First-principles data

Calculations on ThOTe (P4/nmm) with r2SCAN+rVV10 yield a B$_{0}$ of 86 GPa.
With r2SCAN+rVV10, we obtain for Sr$_{3}$P$_{2}$S$_{8}$ (R$\bar{3}$m, rhombohedral) a heat of formation of -1.35 eV atom⁻¹.
With GGA-PBE, we obtain for Ba2P7Cl (P21/m) an average volume per atom of 26.2 Å3/atom. When it is measured, the volume is 25.27 Å³/atom (diffraction).
With r2SCAN+rVV10, we obtain for CrTiV$_{2}$O$_{6}$ (R3, rhombohedral) a calculated bandgap of 0.54 eV.